DFT results

When U2Ru2Ga in #127 is calculated with PET-OMat-S (machine-learned potential), the cell volume per atom is 18.9 A^3/atom.
We ran MACE-MPA-0 (machine-learned potential) on Ti4MoN5 in #139 and found that its ΔEf is -1.47 eV/atom.
When K2CrAs2O8 in #32 is calculated with PBE+U, the magnetization M is 0.15 Bohr magnetons per atom.
As measured, Mn2CoGe (F-43m) at ambient pressure has a saturation moment per atom of 0.7475 μB (polycrystal, 5 K, SQUID). We ran PBEsol on Mn2CoGe in #216 (at 8 GPa) and found that its magnetization M is 0.75 Bohr magnetons per atom.
We ran HSE06 on ZrCuAl in Imma and found that its cell volume per atom is 16.4 A^3/atom.
We ran PET-OMAD-S+D3(BJ) (machine-learned potential) on InAl4AsPSb3 in #1 (P1 order with 60% unlike pairs) and found that its ΔEf is -0.14 eV/atom.
We ran rMGGAC on CsNa2As in #166 and found that its CBM effective mass is 0.22 m_0.
We ran r²SCAN on Pd2NiSi2 in #156 (remark: doubtful: it includes the strain energy of another functional's geometry) and found that its ΔEf is -0.09 eV/atom.
When Rb2BaPb2Te4 in #12 is calculated with AM05, the CBM effective mass is 0.22 m_0.
When Al4Ti3O12 in #148 is calculated with LAK, the calculated band-gap energy is 3.31 eV.
When C3H9ClSn in P21/m is calculated with vdW-DF-cx (remark: doubtful), the CBM effective mass is 0.66 m_0.
When InGa4Al2As7 in R3m (on the lattice of InGa4Al2P7) is calculated with LDA, the calculated Eg^dir is 0.897 eV.
We ran PBEsol on TaNb2Co8Al in #160 (+0.5% uniaxial strain along [0001]) and found that its mean transverse strain ε_trans is -0.135 %.
When Ti4IrAl5 in #123 is calculated with r²SCAN, the DOS near EF (about ±0.2 eV) is 0.749 states/eV per atom.
We ran r²SCAN on InB2NAsP in #6 and found that its density is 5.132 g/cm3, its mean nearest-neighbor separation is 1.878 Å, its unit-cell parameter a is 5.846 Å, its lattice parameter b is 3.375 Å, its c lattice constant is 8.409 Å and its interaxial angle β in the conventional cell is 90.05 °.
We ran rVV10 on C2H8BrNOGe in P-1 (at 4.5 GPa) and found that its cell volume per atom is 9.2 A^3/atom.